Computed values

[rev-vdW-DF2] NaCl-type CaTe: ΔH_f = -1.71 eV per atom [experimental value: formation enthalpy -65 kcal/mol (NaCl type, 298 K)]
[HSE06] hexagonal RbSc(SeO3)2 in P63mc: ΔH_f = -1.79 eV per atom
[PBE0] ThOTe in P4/nmm (remark: it relaxed far from the starting structure): ΔH_f = -2.85 eV per atom
[vdW-DF2] hexagonal LaOs2 in P63/mmc: ΔH_f = -0.21 eV per atom
[HSE06+D3] strontianite (SrCO3) in Pnma: ΔH_f = -2.44 eV per atom [experimental value: formation enthalpy -1220.1 kJ/mol, or -2.5291 eV/atom (298 K)]
[r2SCAN-L] cubic Ni2ZrAl in Fm-3m: ΔH_f = -0.59 eV per atom
[BLYP] Ag3PO4 in P-43n: ΔH_f = -1.11 eV per atom [experimental value: formation enthalpy -990 kJ/mol (cubic, 298 K)]
[r2SCAN+D4] monoclinic LaPO4: ΔH_f = -3.35 eV per atom [experimental value: formation enthalpy -1994 kJ/mol, or -3.445 eV/atom (powder, 298 K, oxide melt solution calorimetry)]
[SCAN] cubic YB6 in Pm-3m: ΔH_f = -0.44 eV per atom
[r2SCAN-L] orthorhombic CaSiN2: ΔH_f = -1.32 eV per atom
[PBEsol] orthorhombic LiCuVO4 in Imma: ΔH_f = -1.85 eV per atom
[PBEsol] rutile OsO2: ΔH_f = -0.98 eV per atom [experimental value: formation enthalpy -70.4 kcal/mol, or -1.02 eV/atom (298 K)]
[r2SCANh] A15 Mo3Al in Pm-3n: ΔH_f = -0.27 eV per atom
[PBE0] orthorhombic Ca2Ge: ΔH_f = -0.67 eV per atom
[PBEsol] zinc-blende AlAs in F-43m: ΔH_f = -0.44 eV per atom [experimental value: formation enthalpy -27.8 kcal/mol, or -0.603 eV/atom (298 K)]
[vdW-DF-cx] orthorhombic TbMnO3: ΔH_f = -2.81 eV per atom
[revPBE+D3] calcite-type MnCO3 (remark: D3 may have made this false): ΔH_f = -1.46 eV per atom [experimental value: formation enthalpy -889.3 kJ/mol (rhodochrosite, 298 K)]
[rVV10] pyrite FeS2 in Pa-3: ΔH_f = -0.54 eV per atom [experimental value: formation enthalpy -178.2 kJ/mol, or -0.6156 eV/atom (pyrite, 298.15 K)]
[BEEF-vdW] corundum-type Mg4Ta2O9: ΔH_f = -2.87 eV per atom
[PBE] rock-salt NaH: ΔH_f = -0.20 eV per atom [experimental value: formation enthalpy -56.31 kJ/mol (rock salt)]
[revTPSS] monoclinic RbAuCl4 in C2/c: ΔH_f = -0.93 eV per atom [experimental value: formation enthalpy -614 kJ/mol (isoperibol solution calorimetry)]
[vdW-DF-cx] cubic BaZrO3: ΔH_f = -3.47 eV per atom [experimental value: formation enthalpy -1780 kJ/mol (298 K, Barin's thermochemical tables)]
[PBE] orthorhombic Rb2CuCl4 in Cmce: ΔH_f = -1.39 eV per atom
[r2SCAN+rVV10, corrected for spin-orbit coupling] anti-La2O3-type Mg3Sb2: ΔH_f = -0.48 eV per atom [experimental value: formation enthalpy -71.74 kcal/mol, or -0.6222 eV/atom (α, 298 K)]
[r2SCAN+D3] antifluorite Be2B: ΔH_f = 0.06 eV per atom [experimental value: formation enthalpy -16.7 kcal/mol (298 K)]
[PET-OMATPES (a learned potential that was trained on r2SCAN), at its own relaxed structure and not DFT's] PbCl2-type BaI2: ΔH_f = -2.14 eV per atom [experimental value: formation enthalpy -602 kJ/mol, or -2.08 eV/atom (298 K)]
[revPBE+D3] monoclinic TlGaSe2 in C2/c (remark: D3 may have made this false; it relaxed far from the starting structure): ΔH_f = -0.58 eV per atom
[HSE06+D3] η-Ti4Ni2O: ΔH_f = -1.15 eV per atom
[PBEsol] Bi2CdS4 in C2/m: ΔH_f = -0.45 eV per atom
[PBE] tetragonal LuNi2B2C in I4/mmm: ΔH_f = -0.49 eV per atom
[r2SCANh] CaB6 in Pm-3m: ΔH_f = -0.48 eV per atom [experimental value: formation enthalpy -28.6 kcal/mol (298 K)]
[r2SCAN] Heusler Ru2TiSi: ΔH_f = -0.97 eV per atom